Task: estimate the PBE+D3 result for tetragonal Sn2GeSi [P-4m2].
Answer: volume 28.5 Å³ per atom

Q: What does WC give for 6H-SiC [P63mc] (-0.5% uniaxial strain along [11-20])?
A: The volume is 10.5 Å³ per atom.
In experiments on unstrained SiC (6-layer polytype, P63mc), the volume is 10.36 Å³/atom (diffraction).

Q: What does DFT (PBE) give for HgZnTe2 [P3m1]?
A: The volume is 33.2 Å³ per atom.

Q: What does optB88-vdW give for orthorhombic InGa3P3Sb [Pmm2] (+1.2% uniaxial strain along [100])?
A: The volume is 24.8 Å³ per atom.

Task: estimate the DFT (PBE) result for hexagonal Y3Fe3Ge2Si [P6_3/mmc].
Answer: volume 18.8 Å³ per atom

Q: What does MACE-MPA-0 (machine-learned potential) give for NaZnHCl2 [Pmmm] (at 5 GPa)?
A: The volume is 16.0 Å³ per atom.

Task: estimate the rev-vdW-DF2 result for gamma-germanium(II) telluride.
Answer: volume 27.0 Å³ per atom
When GeTe (Fm-3m) is measured, the volume is 27.27 Å³/atom (diffraction).

Task: estimate the rigid-ion Morse (force field) result for tetragonal ZrO2 (zirconium(IV) oxide) [P4_2/nmc] (+1.2% biaxial strain in the (001) plane) (remark: doubtful).
Answer: volume 11.2 Å³ per atom
As measured, unstrained ZrO2 (P42/nmc) has a volume of 11.16 Å³/atom (diffraction).

Task: estimate the MACE-MPA-0 (machine-learned potential) result for AlN (aluminium nitride) (-0.5% biaxial strain in the (0001) plane).
Answer: volume 10.6 Å³ per atom
In experiments on unstrained AlN (P63mc), the volume is 10.43 Å³/atom (diffraction).

Q: What does SevenNet-0+D3(BJ) (machine-learned potential) give for tetragonal BaTiO3 [P4mm] (+2.4% uniaxial strain along [001])?
A: The volume is 13.3 Å³ per atom.
Experimentally, unstrained BaTiO3 (P4mm) has a volume of 12.86 Å³/atom (diffraction).

Task: estimate the DFT (PBE) result for rhombohedral Mn2NiAuSb2 [R3m].
Answer: volume 19.7 Å³ per atom

Q: What does PW91 give for orthorhombic La4Se3S2O2 [Amm2]?
A: The volume is 25.8 Å³ per atom.

Q: What does r²SCAN+rVV10 give for tetragonal tungstia [P4/ncc]?
A: The volume is 13.3 Å³ per atom.
When it is measured, the volume is 13.74 Å³/atom (diffraction).

Q: What does SevenNet-0 (machine-learned potential) give for hexagonal AuPdIn [P6_3/mmc]?
A: The volume is 18.2 Å³ per atom.

Task: estimate the DFT-LDA result for B1 hafnium(III) nitride.
Answer: volume 11.1 Å³ per atom
In the lab, it shows a volume of 11.53 Å³/atom (diffraction).

Task: estimate the WC result for rhombohedral TiWC2 [R-3m].
Answer: volume 10.2 Å³ per atom

Task: estimate the r2SCAN meta-GGA result for monoclinic Ge2CO6 [C2].
Answer: volume 11.1 Å³ per atom

Q: What does DFT (PBE) give for tetragonal AgBiO2 [P4mm] (at 4.5 GPa)?
A: The volume is 15.1 Å³ per atom.

Task: estimate the PBE+D3(BJ) result for hexagonal AlB2Sb3 [P-6m2].
Answer: volume 21.8 Å³ per atom

Q: What does DFT (PBEsol) give for hexagonal CoS (cobaltous sulfide) [P6_3/mmc] (at 2 GPa)?
A: The volume is 11.8 Å³ per atom.
As measured, CoS (P63/mmc) at ambient pressure has a volume of 12.66 Å³/atom (diffraction).

Q: What does DFT-LDA give for CdSnSSe [P4/mmm] (at 3 GPa)?
A: The volume is 21.6 Å³ per atom.

Q: What does SevenNet-l3i5 (machine-learned potential) give for tetragonal Hf3SnS8 [P-4m2]?
A: The volume is 21.0 Å³ per atom.

Task: estimate the DFT (PBEsol) result for orthorhombic Ca3Zn4As4 [Immm] (at 10 GPa).
Answer: volume 17.7 Å³ per atom

Q: What does DFT (PBE) give for monoclinic Ta2NbCN2 [Cm] (Cm order with 56% unlike pairs)?
A: The volume is 11.8 Å³ per atom.